1. chalcopyrite silver indium ditelluride: evGW@r2SCAN calculated band gap 0.9 eV [measured: band gap = 1.04 eV]
2. Sr2Ge [Fm-3m], -1.5% uniaxial strain along [111]: HSE06 calculated band gap 0.7 eV
3. Zr2CN [P3m1]: HSE06 calculated band gap 0.0 eV
4. PbFCl-type BaBrF: revM06 calculated band gap 7.7 eV [measured: band gap = 8.3 eV (excitation spectrum threshold)]
5. gold rhodium selenide AuRhSe2 [R-3m]: r²SCAN calculated band gap 0.3 eV
6. Pb4Cd2S3Se3 [C2/m]: WC calculated band gap 0.3 eV
7. Ir2PdGa3 intermetallic [P4/mmm]: MN12-SX calculated band gap 0.0 eV
8. lead cadmium selenide Pb6CdSe7 [I4/mmm]: HSE06 calculated band gap 0.9 eV
9. MgAl2O4 spinel [Fd-3m], -3% biaxial strain in the (110) plane, other dimensions held: HSE06 calculated band gap 7.7 eV
10. Nb5Mo3 [P4/mmm], +2% biaxial strain in the (100) plane: WC calculated band gap 0.0 eV
11. Zr2S3Te [P3m1], -1% biaxial strain in the (0001) plane: HISS calculated band gap 0.0 eV
12. cesium rubidium calcium hydride CsRbCaH4 [I4mm], strained +3% in shear between [100] and [001]: HSE06 calculated band gap 4.1 eV
13. copper indium gallium sulfide Cu2InGaS4 [I-4], strained +5.4% in shear between [001] and [110]: HSE06 calculated band gap 1.6 eV
14. niobium tungsten ruthenium carbide Nb2WRuC4 [P3m1]: HSE06 calculated band gap 0.0 eV
15. Y3CuZn2 intermetallic [P-3m1]: HSE06 calculated band gap 0.0 eV
16. In2AuAlSb2P2 [P1]: LDA calculated band gap 0.3 eV
17. Au4H4SeS3 [Cm], -2.4% biaxial strain in the (100) plane: r2SCAN+D3(BJ)-ATM calculated band gap 1.6 eV
18. CaCu2S2 [P-3m1]: HSE06 calculated band gap 2.4 eV
19. α-NSe: HSE06+D3(BJ) calculated band gap 2.9 eV
20. cadmium tin selenide Cd4SnSe5 [I4/mmm]: HISS calculated band gap 0.0 eV
21. Ag5Zn intermetallic [Pmmm]: GAM calculated band gap 0.0 eV
22. ScZr5 intermetallic [P-62m]: HSE06 calculated band gap 0.0 eV
23. lithium tantalum niobium oxide Li2TaNbO4 [P-3m1], superlattice period 2 + 2: HSE06 calculated band gap 2.3 eV
24. mercury arsenide HgAs2 [Fmmm]: WC calculated band gap 0.0 eV
25. CuAu2Zn3 [P4/mmm]: HSE06 calculated band gap 0.0 eV
26. O6TeTiZn [P312]: DD-r2SCANH calculated band gap 4.6 eV
27. scandium barium tantalum oxide ScBa2TaO6 [Amm2], lattice parameters set to ScPb2TaO6 values: SCAN calculated band gap 1.9 eV [measured: unstrained ScBa2TaO6 (Fm-3m): band gap = 4.66 eV (powder, diffuse reflectance)]
28. V3Mo5 intermetallic [P4/mmm], -1.5% (001) biaxial strain: PBEsol calculated band gap 0.0 eV
29. O6SbTeTl [P312]: HSEsol calculated band gap 2.9 eV
30. B2GaInP3Sb [Cm]: HSEsol calculated band gap 0.0 eV
31. In2Si2O7 [C2/m]: r²SCAN calculated band gap 3.6 eV
32. TaCu2Al [P4mm]: HSE06 calculated band gap 0.0 eV